We ran PBEsol on Li$_2$CO$_3$ [P2$_1$/m, No. 11] and found that its mean bond length at the Li site for 3-fold coordination is 1.930 Å.
When SnGeSi$_2$O$_8$ [Pm, No. 6] is calculated with LAK (remark: doubtful: it includes the strain energy of another functional's geometry), the excess enthalpy over a mechanical mixture of Pmn21 SnSiO$_4$ and Pmn21 GeSiO$_4$ is 16.50 meV per atom.
We ran PBE0@PBE on LaLuO$_3$ [P3m1, No. 156] and found that its calculated band gap is 6.7 eV. As measured, LaLuO3 (perovskite, Pnma) has an optical gap of 5.6 eV.
We ran r2SCANh on Cu replacing Zn (CuZn) (site 3 of 4) in MgZn$_2$O$_3$ [P3m1, No. 156] (doped with 8.33% copper) and found that its calculated largest eigenvalue gap in the neighborhood of the Fermi level is 0.970 eV and its calculated energy of the lowest unoccupied state relative to the highest occupied state is 0.000 eV. When MgZn2O3 (alloy, P63mc) is measured, the band gap is 3.99 eV (film, optical transmission).
When the (11$\bar{2}$0) facet of In$_2$AlSb$_3$ [P3m1, No. 156] (t$_{film}$ = 4.5 Å) is calculated with PBEsol, the E$_{vac}$ − E$_{CBM}$ is 3.8 eV.
When Co$_5$Pd$_2$ [R$\bar{3}$m, No. 166] is calculated with PW91, the density of states within about 0.4 eV of the Fermi energy is 1.140 states/eV per atom, the spin polarization near the Fermi level is -65.12 % and the maximum atom-resolved spin moment is 1.780 μB.
We ran r2SCAN on the (0001) facet of hexagonal Na$_3$Sb [P6$_3$/mmc, No. 194] (t$_{film}$ = 9.5 Å) and found that its E$_{vac}$ − E$_{CBM}$ is 1.8 eV. In the lab, Na3Sb (P63/mmc) shows an electron affinity of 2.1 eV.
When the (100) surface of LaNi2B2C [I4/mmm] (5.7 Å film) is calculated with PBE, the γ$_{surf}$ is 1.7 J/m^2.
We ran AM05 on Ta$_3$NbN$_4$ [C2, No. 5] and found that its ΔE$_f$ is -1.4 eV/atom.
We ran PBEsol+D3 on a neutral missing N atom (VN) in ZnGeN$_2$ [R$\bar{3}$m, No. 166] (28-atom cell, μ$_i$ = μ$_i$(pure element)) (remark: doubtful: it includes the strain energy of another functional's geometry) and found that its defect formation enthalpy ΔH$_f$ is 2.3 eV.
We ran r2SCAN on matlockite (PbFCl) and found that its unit-cell edge length a is 4.107 Å and its cell parameter along the c axis is 7.246 Å. In the lab, it shows a = 4.106, c = 7.23 Å (matlockite).
When the (100) facet of In$_3$Ga$_2$AlP$_6$ [C2, No. 5] (t$_{film}$ = 6.0 Å) is calculated with PBE, the valence band maximum below the vacuum level is 5.4 eV.
We ran PBEsol on a neutral missing Mg atom (VMg) in MgZnGe$_2$O$_6$ [R3, No. 146] (40-atom cell, μ$_i$ = μ$_i$(pure element)) and found that its defect formation enthalpy ΔH$_f$ is 9.1 eV.
We ran rev-vdW-DF2 on a 2D sheet of HfZrSe$_2$Te$_2$ [P2/m, No. 10] (2L) and found that its workfunction is 5.1 eV.
We ran LDA on Mo substituting for W in W [Im-3m] (12.5% Mo) and found that its density of states within about 0.4 eV of the Fermi energy is 0.523 states/eV per atom.
We ran PBE on the (11$\bar{2}$0) facet of MgScGaO$_4$ [R3m, No. 160] (t$_{film}$ = 8.3 Å) and found that its E$_{vac}$ − E$_{CBM}$ is 2.7 eV.